Crystal, Space group, System, Method, V/N [Å³/atom], observed
NaLaZr2O6, "I-42m, #121", -2% (001) biaxial strain, PET-MAD-S 1.6+D3(BJ) (machine-learned potential), 13, -
PbSn4Te5, "I4/mmm, #139", -, PET-MAD-S 1.6 (machine-learned potential), 33, -
Ti6CN5, "C2/m, #12", +1.5% (001) biaxial strain, PBE, 10, -
VO2, "I4/m, #87", under 10 GPa pressure, SevenNet-0 (machine-learned potential), 12, VO2 (P21/c) at ambient pressure: volume 9.84 Å³/atom (diffraction)
ordered TaAs0.5P0.5, "Imm2, #44", -2% (001) biaxial strain, PBE, 16, -
Si4Ge3C, "P-43m, #215", -3% (001) biaxial strain, PET-MAD-S 1.6 (machine-learned potential), 17, -
ordered Mg0.25Hg0.25Zn0.5S, "P3m1, #156", +2.4% (0001) biaxial strain, PET-OMat-S (machine-learned potential), 23, -
ordered HgS0.5Se0.5, "P3m1, #156", -, LAK, 30, -
In3ScO6, "R3, #146", -, SevenNet-l3i5 (machine-learned potential), 13, -
Hg6ZnS7, "I-4m2, #119", under 1 GPa pressure, LDA, 24, -
ZnGeN2, "P-6m2, #187", -, PBE+D3(BJ), 13, ZnGeN2 (Pna21): volume 11.40 Å³/atom (diffraction)
TaNbN2, P2/m, -, r2SCAN, 11, -